According to PET-OMat-S (machine-learned potential), a sheet of Cs2S has an in-plane ⟨Y2D⟩ of 11.43 N/m.

According to GGA-PBE, TiSnSi2O8 (Imm2) has an energy relative to the Immm ordering of -0.223 meV per atom.

At the vdW-DF-cx level, RuSi2 (Fm-3m) (remark: without LO-TO splitting) shows a highest phonon wavenumber at q = 0 (without LO–TO splitting) of 267 cm⁻¹.

According to LDA, Al4B4N7P (Pmm2) has an electron band mass of 0.65 mₑ.

According to GGA-PBEsol, Al3AsSb2 (P3m1) ((10-10)-plane biaxial strain: -1%) has an electron band mass of 0.11 mₑ.

According to SCAN, Sc3In3GaN7 (R3m) has an electron band mass of 0.37 mₑ.

At the vdW-DF level, ZrNbC2 (P4/mmm) shows a B0 of 244 GPa.

According to BLYP, IrAu (Pm-3m) has a magnetization M of 0.00 μB/atom.

At the GGA-PBEsol level, Mg5HgSTe5 (Cm) shows a volume per atom of 31.5 Å³/atom.

At the HSE06 level, PbSnO3 (R32) shows a theoretical minimum direct band gap of 2.483 eV. In experiments on PbSnO3 (Fd-3m), the band gap is 2.8 eV (powder, UV-vis diffuse reflectance).

According to r²SCAN, HfTiSi2 (P21/m) (+1.2% biaxial strain in the (001) plane) has an a of 5.181 angstrom, a b-axis lattice constant of 3.742 angstrom, a c-axis lattice parameter of 6.655 angstrom, a calculated density of 7.274 g/cc, an avg. NN distance rNN of 2.545 angstrom and a minimum first-shell distance around Hf of 2.673 angstrom.

According to PW91, AuPd3 (I4/mmm) has a DOS near EF (about ±0.2 eV) of 1.397 states/eV per atom and a mean Fermi velocity ⟨vF⟩ of 2.524 10⁵ m/s.

According to GGA-PBE, Sb2Te3 (R-3m) ((0001)-plane biaxial strain: +2%) has a theoretical VBM–CBM gap of 0.00 eV. In experiments on unstrained Sb2Te3 (R-3m), the band gap is 0.28 eV.

According to LDA, RbBH8O7 (P-1) (remark: doubtful: it includes the strain energy of another functional's geometry) has a formation enthalpy of -1.50 eV/atom.

At the WC level, MnFePd2 (I-4m2) shows a DOS near EF (about ±0.2 eV) of 0.671 states/eV per atom, a mean Fermi velocity ⟨vF⟩ of 3.052 10⁵ m/s, a spin polarization near EF of 49.48 % and a maximum local spin moment of 3.500 μ_B.

At the SevenNet-l3i5+D3(BJ) (machine-learned potential) level, Cd2SnGeO6 (R3) shows a second-order elastic constant C44 of 69.73 GPa.

At the PET-OMAD-S (machine-learned potential) level, Sn5SbAs6 (Cm) ((100)-plane biaxial strain: +1%) shows an energy relative to the unstrained structure of 1.003 meV per atom and an average in-plane stress (σxx + σyy)/2 (tensile > 0) of 0.649 GPa.

According to MACE-MPA-0 (machine-learned potential), ZrPtSi (Pnma) ((001)-plane biaxial strain: +3%) has a frequency of the lowest Γ-point optical mode (negative values denote imaginary frequencies) of 61.72 cm⁻¹.

According to PET-OMAD-S+D3(BJ) (machine-learned potential), a two-dimensional (2D) nanosheet of InS (cell parameters taken from InSe) has a frequency of the lowest Γ-point optical mode (negative values denote imaginary frequencies) of 41.99 cm⁻¹.

According to r²SCAN, PdCo2Ni (Pmm2) has a magnetization M of 1.22 μB/atom.

At the PET-MAD-S 1.6 (machine-learned potential) level, GeSi7 (P-43m) shows a frequency of the lowest Γ-point optical mode (negative values denote imaginary frequencies) of 135.9 cm⁻¹.

According to r²SCAN, Sr2TiRuO6 (P4/mmm) ((100)-plane biaxial strain: +1.2%) has a c-axis lattice parameter of 7.962 angstrom, a calculated density of 5.665 g/cc, an avg. NN distance rNN of 2.123 angstrom, a minimum first-shell distance around Ru of 1.949 angstrom, a maximum first-shell bond length around ruthenium of 2.017 angstrom and a relative change in the (100) interplanar spacing of -0.631 %.

At the rSCAN level, a two-dimensional (2D) nanosheet of GeSb2Te4 (remark: doubtful) shows an E_vac − E_VBM of 4.76 eV.

According to PET-MAD-S 1.6 (machine-learned potential), Pb3Ge2Sn (P3m1) has a frequency of the lowest Γ-point optical mode (negative values denote imaginary frequencies) of 23.33 cm⁻¹.

At the GGA-PBE level, ZrCo3B2 (P6/mmm) shows a volume per atom of 10.3 Å³/atom. In experiments on it, the volume is 10.39 Å³/atom (diffraction).

According to PBE+D3(BJ), W2S3Se (Cm) (ε_[010] = -1%, uniaxial) has a maximum first-shell bond length around selenium of 2.540 angstrom and an average Poisson strain of 0.204 %.

At the r²SCAN level, InGaPAs (P3m1) shows a volume per atom of 24.2 Å³/atom.

According to GGA-PBE, GeSiO4 (P6_3mc) (remark: doubtful: it includes the strain energy of another functional's geometry) has a formation enthalpy of -2.03 eV/atom.

According to revPBE+SOC, a two-dimensional (2D) nanosheet of SnSTe has a DOS near EF (about ±0.2 eV) of 0.673 states/eV per atom.

According to GGA-PBE, HfO2 (P4_2/nmc) (pressure: 10 GPa) (remark: doubtful) has a static relative permittivity of 43.8. When HfO2 (phase not stated) at ambient pressure is measured, the static permittivity is 25 (bulk value).

According to SevenNet-0+D3(BJ) (machine-learned potential), HfZrO4 (R-3m) has a volume per atom of 11.0 Å³/atom.

At the rev-vdW-DF2 level, L11 NiCu (R-3m) (ε_[1-100] = -1.6%, uniaxial) (remark: doubtful) shows a DOS near EF (about ±0.2 eV) of 0.776 states/eV per atom.